DFT results

Task: estimate the PBE+D3(BJ) result for InSbSe2Te (space group R3m).
Answer: unit cell dimension a 4.111 Å, c lattice constant 28.09 Å, volumetric mass density 6.327 g cm⁻³ and nearest-neighbor distance averaged over all atoms 2.822 Å

Task: estimate the GGA-PBE result for HfSnO4 (space group Cmmm) (+1% uniaxial strain along [100]).
Answer: unit cell dimension a 6.915 Å, unit cell dimension b 6.903 Å, c lattice constant 3.211 Å, volumetric mass density 7.826 g cm⁻³, nearest-neighbor distance averaged over all atoms 2.093 Å and shortest center-to-vertex distance in the Sn coordination polyhedron 2.096 Å

Q: What does GGA-PBEsol give for Ti2CoCu (space group P4/mmm, tetragonal)?
A: The unit cell dimension a is 4.245 Å, the c lattice constant is 2.936 Å, the volumetric mass density is 6.848 g cm⁻³ and the nearest-neighbor distance averaged over all atoms is 2.581 Å.

Task: estimate the GGA-PBE result for SmNi2Ge (space group Pnma, orthorhombic).
Answer: unit cell dimension a 7.267 Å, unit cell dimension b 6.462 Å and c lattice constant 5.622 Å

Q: What does rev-vdW-DF2 give for W2SnMoSe4Te4 (space group Cm, monoclinic) ((100) plane strained biaxially by +1%)?
A: The unit cell dimension a is 28.16 Å, the unit cell dimension b is 3.515 Å, the c lattice constant is 6.139 Å, the volumetric mass density is 7.793 g cm⁻³, the nearest-neighbor distance averaged over all atoms is 2.659 Å and the shortest center-to-vertex distance in the Mo coordination polyhedron is 2.585 Å.

Task: estimate the GGA-PBEsol result for HfZr3S8 (space group P4/mmm) (at 5 GPa).
Answer: unit cell dimension a 4.310 Å, c lattice constant 12.19 Å, volumetric mass density 5.198 g cm⁻³, nearest-neighbor distance averaged over all atoms 2.635 Å and mean S-site bond distance (CN = 4) 2.639 Å

Q: What does GGA-PBE give for SmFe2SiC (space group Cmcm)?
A: The unit cell dimension a is 3.841 Å, the unit cell dimension b is 10.46 Å and the c lattice constant is 6.794 Å.

Q: What does GGA-PBEsol give for AlBN2 (space group R3m, rhombohedral) ((0001) plane strained biaxially by +2%)?
A: The unit cell dimension a is 2.904 Å, the c lattice constant is 13.93 Å, the volumetric mass density is 3.223 g cm⁻³, the nearest-neighbor distance averaged over all atoms is 1.654 Å, the shortest center-to-vertex distance in the B coordination polyhedron is 1.517 Å and the longest B–neighbour distance in the first coordination sphere is 1.517 Å.

Q: What does GGA-PBE give for WAg (space group Cmmm)?
A: The unit cell dimension a is 2.991 Å, the unit cell dimension b is 4.507 Å, the c lattice constant is 4.999 Å, the volumetric mass density is 14.38 g cm⁻³ and the nearest-neighbor distance averaged over all atoms is 2.705 Å.

Q: What does GGA-PBEsol give for CaAl2HfO6 (space group Imm2, orthorhombic) (ε_[100] = -1.2%, uniaxial)?
A: The unit cell dimension a is 5.147 Å, the unit cell dimension b is 7.415 Å, the c lattice constant is 5.141 Å, the volumetric mass density is 6.238 g cm⁻³, the nearest-neighbor distance averaged over all atoms is 1.932 Å and the shortest center-to-vertex distance in the Hf coordination polyhedron is 2.052 Å.

Q: What does r²SCAN give for kappa-aluminum oxide ((001) plane strained biaxially by -1%)?
A: The unit cell dimension a is 4.788 Å, the unit cell dimension b is 8.228 Å, the c lattice constant is 8.998 Å, the volumetric mass density is 3.821 g cm⁻³, the nearest-neighbor distance averaged over all atoms is 1.791 Å and the shortest center-to-vertex distance in the O coordination polyhedron is 1.734 Å.
As measured, Al2O3 (Pna21) has a = 4.834, b = 8.31, c = 8.935 Å (diffraction, on the paper's own axes). As measured, unstrained Al2O3 (κ, Pna21) has a density of 3.72 g/cm³.

Q: What does DFT-LDA give for TaV2W3 (space group Cmmm, orthorhombic)?
A: The unit cell dimension a is 3.101 Å, the unit cell dimension b is 4.449 Å, the c lattice constant is 12.88 Å, the volumetric mass density is 15.59 g cm⁻³, the nearest-neighbor distance averaged over all atoms is 2.606 Å and the shortest center-to-vertex distance in the V coordination polyhedron is 2.585 Å.

Task: estimate the GGA-PBE result for In3AlP2As2 (space group R3m) (-1.5% uniaxial strain along [1-100]).
Answer: unit cell dimension a 4.171 Å, c lattice constant 41.41 Å, volumetric mass density 4.612 g cm⁻³, nearest-neighbor distance averaged over all atoms 2.538 Å, shortest center-to-vertex distance in the In coordination polyhedron 2.567 Å and longest In–neighbour distance in the first coordination sphere 2.683 Å

Task: estimate the GGA-PBEsol result for Pb6ZnTe7 (space group R-3m, rhombohedral).
Answer: unit cell dimension a 4.473 Å, c lattice constant 76.97 Å, volumetric mass density 8.224 g cm⁻³ and nearest-neighbor distance averaged over all atoms 3.147 Å

Task: estimate the GGA-PBEsol result for TiV3O6 (space group R3, rhombohedral) ((0001) plane strained biaxially by +1%).
Answer: unit cell dimension a 4.937 Å, c lattice constant 13.89 Å, volumetric mass density 5.040 g cm⁻³, nearest-neighbor distance averaged over all atoms 1.956 Å, shortest center-to-vertex distance in the Ti coordination polyhedron 1.943 Å and longest Ti–neighbour distance in the first coordination sphere 2.061 Å

Q: What does GGA-PBE give for Fe2Co3Pt (space group Cmmm, orthorhombic) ((001) plane strained biaxially by -1%)?
A: The unit cell dimension a is 4.128 Å, the unit cell dimension b is 12.26 Å, the c lattice constant is 2.887 Å, the volumetric mass density is 10.99 g cm⁻³, the nearest-neighbor distance averaged over all atoms is 2.447 Å and the shortest center-to-vertex distance in the Co coordination polyhedron is 2.423 Å.

Q: What does rev-vdW-DF2 give for SnGe3S2Se2 (space group Pm, monoclinic) (ε_[010] = -1.2%, uniaxial)?
A: The unit cell dimension a is 4.388 Å, the unit cell dimension b is 3.826 Å, the c lattice constant is 11.02 Å, the volumetric mass density is 5.012 g cm⁻³, the nearest-neighbor distance averaged over all atoms is 2.505 Å and the shortest center-to-vertex distance in the Ge coordination polyhedron is 2.414 Å.

Task: estimate the GGA-PBE result for Zr4Cr2C3N3 (space group P4mm) (no spin).
Answer: unit cell dimension a 3.202 Å, c lattice constant 13.38 Å, volumetric mass density 6.619 g cm⁻³ and nearest-neighbor distance averaged over all atoms 2.106 Å

Q: What does r²SCAN give for Mg3Sb2As2P2 (space group Cmm2, orthorhombic) (ε_[010] = -0.5%, uniaxial)?
A: The unit cell dimension a is 8.724 Å, the unit cell dimension b is 8.815 Å, the c lattice constant is 6.244 Å, the volumetric mass density is 3.653 g cm⁻³, the nearest-neighbor distance averaged over all atoms is 2.654 Å and the shortest center-to-vertex distance in the As coordination polyhedron is 2.690 Å.

Q: What does GGA-PBEsol give for CuPt-type InGaP2 (ε_[0001] = +1%, uniaxial)?
A: The unit cell dimension a is 3.990 Å, the c lattice constant is 19.87 Å, the volumetric mass density is 4.482 g cm⁻³, the nearest-neighbor distance averaged over all atoms is 2.409 Å, the shortest center-to-vertex distance in the Ga coordination polyhedron is 2.359 Å and the longest Ga–neighbour distance in the first coordination sphere is 2.421 Å.

Task: estimate the GGA-PBEsol result for InGa2As2Sb (space group Imm2, orthorhombic) ((001) plane strained biaxially by -2%).
Answer: unit cell dimension a 4.107 Å, unit cell dimension b 12.41 Å, c lattice constant 6.057 Å, volumetric mass density 5.659 g cm⁻³, nearest-neighbor distance averaged over all atoms 2.502 Å and shortest center-to-vertex distance in the Sb coordination polyhedron 2.617 Å

Q: What does GGA-PBEsol give for B2NP (space group P3m1, trigonal) (ε_[0001] = +3%, uniaxial)?
A: The unit cell dimension a is 2.866 Å, the c lattice constant is 4.998 Å, the volumetric mass density is 3.111 g cm⁻³, the nearest-neighbor distance averaged over all atoms is 1.707 Å, the shortest center-to-vertex distance in the P coordination polyhedron is 1.852 Å and the longest P–neighbour distance in the first coordination sphere is 2.040 Å.

Q: What does rev-vdW-DF2 give for PbGeP2 (space group R3m, rhombohedral) (pressurized to 3 GPa)?
A: The unit cell dimension a is 3.747 Å, the c lattice constant is 24.91 Å, the volumetric mass density is 5.622 g cm⁻³, the nearest-neighbor distance averaged over all atoms is 2.401 Å, the shortest center-to-vertex distance in the Ge coordination polyhedron is 2.285 Å and the longest Ge–neighbour distance in the first coordination sphere is 2.392 Å.

Task: estimate the GGA-PBEsol result for In4Al2P3As3 (space group Pmm2).
Answer: unit cell dimension a 4.124 Å, unit cell dimension b 4.141 Å, c lattice constant 17.50 Å, volumetric mass density 4.615 g cm⁻³, nearest-neighbor distance averaged over all atoms 2.497 Å and shortest center-to-vertex distance in the P coordination polyhedron 2.412 Å

Task: estimate the GGA-PBEsol result for PZT 60/40 (space group Cm, monoclinic) (ε_[100] = +1%, uniaxial).
Answer: unit cell dimension a 17.41 Å, unit cell dimension b 5.720 Å, c lattice constant 7.140 Å, volumetric mass density 8.017 g cm⁻³, nearest-neighbor distance averaged over all atoms 2.054 Å and shortest center-to-vertex distance in the Pb coordination polyhedron 2.406 Å

Q: What does r²SCAN give for In2GaTe2Se (space group Immm, orthorhombic) (ε_[010] = +3%, uniaxial)?
A: The unit cell dimension a is 4.192 Å, the unit cell dimension b is 6.291 Å, the c lattice constant is 12.53 Å, the volumetric mass density is 6.365 g cm⁻³, the nearest-neighbor distance averaged over all atoms is 2.907 Å and the shortest center-to-vertex distance in the Ga coordination polyhedron is 2.932 Å.

Task: estimate the r²SCAN result for Ir2Ni6GeSi7 (space group Pm) (-0.5% biaxial strain in the (001) plane).
Answer: unit cell dimension a 5.171 Å, unit cell dimension b 3.396 Å, c lattice constant 11.58 Å, volumetric mass density 8.212 g cm⁻³, nearest-neighbor distance averaged over all atoms 2.308 Å and shortest center-to-vertex distance in the Ir coordination polyhedron 2.329 Å

Q: What does PBE+U give for MgNi2F8 (space group I422)?
A: The unit cell dimension a is 5.124 Å and the c lattice constant is 9.735 Å.

Task: estimate the GGA-PBE result for magnesium phosphide (space group Pn-3m, cubic) ((111) plane strained biaxially by -0.75%).
Answer: unit cell dimension a 5.999 Å, volumetric mass density 2.075 g cm⁻³, nearest-neighbor distance averaged over all atoms 2.591 Å, shortest center-to-vertex distance in the P coordination polyhedron 2.589 Å, longest P–neighbour distance in the first coordination sphere 2.609 Å and perpendicular strain ε_⊥ along the (111) normal 0.422 %
As measured, unstrained Mg3P2 (Pn-3m) has a = 5.92 Å (diffraction). As measured, unstrained Mg3P2 (anti-Mn2O3 type, Ia-3) has a density of 2.06 g/cm³ (298 K).

Task: estimate the rev-vdW-DF2 result for WMo3Se2Te6 (space group P3m1).
Answer: unit cell dimension a 3.475 Å, c lattice constant 27.65 Å, volumetric mass density 8.013 g cm⁻³ and nearest-neighbor distance averaged over all atoms 2.687 Å

Task: estimate the GGA-PBE result for FeNi2ZnAl2 (space group Pm) (+2% uniaxial strain along [001]).
Answer: unit cell dimension a 6.403 Å, unit cell dimension b 2.891 Å, c lattice constant 8.257 Å, volumetric mass density 6.686 g cm⁻³, nearest-neighbor distance averaged over all atoms 2.475 Å and shortest center-to-vertex distance in the Al coordination polyhedron 2.435 Å

Task: estimate the GGA-PBEsol result for Pt6GeSi2 (space group P31m, trigonal) ((0001) plane strained biaxially by +2.25%).
Answer: unit cell dimension a 6.746 Å